CsYS$_2$ in P6$_3$/mmc; PBEsol+SOC; theoretical smallest direct gap 2.585 eV
C$_{10}$H$_4$F$_2$O$_2$S in Pnma; r2SCAN+rVV10; theoretical band gap 3.6 eV
NbWMoS$_6$ in P3m1, -1.5% uniaxial strain along [11-20]; HSE06+D3(BJ); density of states within about 0.2 eV of the Fermi level 0.215 states/eV per atom; energy relative to the unstrained cell 2.659 meV/atom; uniaxial stress, positive in tension -3.600 GPa
Sr$_2$Zn$_4$Ga$_3$Sn in P$\bar{4}$m2, -2.4% biaxial strain in the (110) plane; PET-OMat-S (machine-learned potential); energy relative to the unstrained cell 7.178 meV/atom; mean in-plane stress, positive in tension -2.196 GPa
GaCoF6 in R-3, +0.75% uniaxial strain along [0001]; DFT (PBEsol); density of states within about 0.2 eV of the Fermi level 0.766 states/eV per atom; spin polarisation near the Fermi level -100 %; largest spin moment on one atom 3.111 μB; energy relative to the unstrained cell 0.223 meV/atom; uniaxial stress, positive in tension 0.648 GPa
WAl$_2$ in P6$_4$22, at 2 GPa; DFT (PBEsol); volume 15 Å³ per atom
NbPtS$_2$Se$_2$ in Pm; PBEsol+DMFT; largest lasting moment of a d shell in the paramagnet 0.156 μB; largest instantaneous moment of a d shell 1.683 μB; mass enhancement of the quasiparticles 1.057
CdSbO$_2$F in P2$_1$/m, +2% uniaxial strain along [010], other dimensions held; r2SCAN+rVV10; theoretical smallest direct gap 2.447 eV
La$_2$Fe$_4$RhB$_4$ in Fmmm; AM05 (remark: doubtful: it includes the strain energy of another functional's geometry); formation energy -0.4 eV per atom
C$_{30}$H$_{12}$O$_4$ in P$\bar{1}$, at 8 GPa; HLE17; theoretical smallest direct gap 1.341 eV; vs measured: C30H12O4 (P-1): optical gap 2.2 eV (film, UV-vis absorption onset)
HgPb$_2$SnS$_4$ in Cmmm; SCAN (remark: doubtful: it includes the strain energy of another functional's geometry); formation energy -0.4 eV per atom
C$_6$H$_4$Se$_4$ in P2$_1$/c; rVV10; theoretical band gap 0.9 eV
MoNi$_3$Cu$_4$ in P$\bar{4}$m2; DFT-LDA; lowest optical phonon at the zone centre (negative if imaginary) 125.1 cm⁻¹
monoclinic ferrocene (C$_{10}$H$_{10}$Fe); rVV10 (remark: doubtful); electron effective mass 3.70 electron masses
Cd2Al2Te5 in P-3m1; HSE06+D3(BJ); theoretical band gap 0.6 eV
MgAu2CoC in P4/mmm, on the lattice of MgRh2CoC; LDA+SOC; magnetic moment 0.1 μB per atom
HfFeAl$_5$ in P4/mmm; DFT (PBEsol); formation energy -0.4 eV per atom
LaTaO4 in Pbca, +2.4% biaxial strain in the (001) plane; HSE06 hybrid DFT; theoretical band gap 4.4 eV
Cs$_2$TlAlCl$_6$ in Fm$\bar{3}$m; GLLB-SC; hole mass (harmonic mean over directions) 1.440 m_e
Li$_2$ZnSiSe$_2$Te$_2$ in C2; HSE06 hybrid DFT; theoretical smallest direct gap 2.325 eV; hole mass (harmonic mean over directions) 0.971 m_e
Cs$_2$NiTeO$_6$ in P$\bar{3}$m1; r2SCAN-L; volume 18 Å³ per atom
Gd2Ti2O7 in C2/m; DFT (PBEsol); lattice constant a 6.831 Å; lattice constant b 9.430 Å; lattice constant c 5.218 Å; density 5.260 g/cm³; mean distance to the nearest neighbour 1.905 Å; β of the conventional cell 101.2 °; vs measured: Gd2Ti2O7 (Fd-3m): density 6660 kg/m³, or 6.66 g/cm³
ScCrO4 in I41/amd, spins ferromagnetic; OFR2; density of states within about 0.4 eV of the Fermi level 0.362 states/eV per atom; spin polarisation near the Fermi level 97.21 %; largest spin moment on one atom 0.930 μB
RuCo2NiSi2 in P3m1; DFT-LDA; transverse speed of sound in a polycrystal 2.645 km/s; elastic Debye temperature 403.6 K
ordered Sc$_{0.6}$Al$_{0.2}$Ga$_{0.2}$N in Imm2; DFT-LDA; theoretical band gap 0.5 eV
KDyO₂ in R-3m; OFR2; mean Fermi velocity 0.593 10⁵ m/s; spin polarisation near the Fermi level -100 %; largest spin moment on one atom 4.764 μB
ZrCo$_2$Al in Pm$\bar{3}$m; HSE06 hybrid DFT (remark: doubtful: it includes the strain energy of another functional's geometry); energy relative to the Fm-3m order 95.07 meV/atom
CrIr$_2$Sn in Fm$\bar{3}$m; PBEsol+SOC; magnetic moment 1.0 μB per atom
SnSiTe$_3$ in P$\bar{3}$1m, +1.5% biaxial strain in the (0001) plane; rev-vdW-DF2; density of states within about 0.2 eV of the Fermi level 0.448 states/eV per atom; energy relative to the unstrained cell 2.645 meV/atom; mean in-plane stress, positive in tension 0.946 GPa
SeOCl$_2$ in P2$_1$/m; HSE06+D3; bulk modulus 6 GPa
FePt$_3$Pd$_{12}$ in P4/mmm, at 2.5 GPa; MACE-MPA-0 (machine-learned potential); volume 15 Å³ per atom
BaGeV$_2$O$_8$ in P$\bar{3}$m1; DFT (PBEsol); shear modulus (Hill average) 35.57 GPa; Young's modulus (Hill average) 92.86 GPa; elastic constant C11 163.2 GPa; elastic constant C12 81.38 GPa; elastic constant C13 40.68 GPa